Be2Cd2ZnTe5 (beryllium cadmium zinc telluride) (R3m) by DFT (PBEsol) -> calculated band gap 1.2 eV
Na2ClBr (P-4m2) by HSE06 hybrid DFT -> calculated band gap 5.5 eV
Ta3Mo (P2/m) by DFT-LDA -> calculated band gap 0.0 eV
Cu-Ag-Au compound Cu2AgAu (P2/m) by r2SCAN meta-GGA -> calculated band gap 0.0 eV
MgZn2O3 (magnesium zinc oxide) (I4/mmm), P = 6 GPa by evGW@r2SCAN (remark: doubtful: differences from other cells or methods may come from unequal k-meshes, smearings or other settings) -> calculated band gap 4.7 eV; vs expt.: MgZn2O3 (alloy, P63mc): band gap = 3.99 eV (film, optical transmission)
Ta-V compound TaV4 (I4/m) by HSE06 hybrid DFT -> calculated band gap 0.0 eV
BeZn2CdTe4 (beryllium zinc cadmium telluride) (P-42m) by HSE06 hybrid DFT -> calculated band gap 2.2 eV
CdMgS2 (cadmium magnesium sulfide) (Pmn2_1), -2.4% [001] uniaxial strain by HSE06 hybrid DFT -> calculated band gap 3.1 eV
Y-Cu-Ga compound Y2Cu2Ga (Cmmm) by DFT-LDA -> calculated band gap 0.0 eV
Pb4GeSn3 (Amm2), (010) biaxial strain, ε_∥ = -2.4%, ε_⊥ = 0 by HSE06 hybrid DFT -> calculated band gap 0.0 eV
SnCdSe2 (tin cadmium selenide) (P6_3mc) by HISS+SOC -> calculated band gap 1.3 eV
antiperovskite Ca3NSb, P = 3 GPa by DFT-LDA (remark: doubtful: the gap is so narrow that the bands may be crossed or inverted) -> calculated band gap 0.1 eV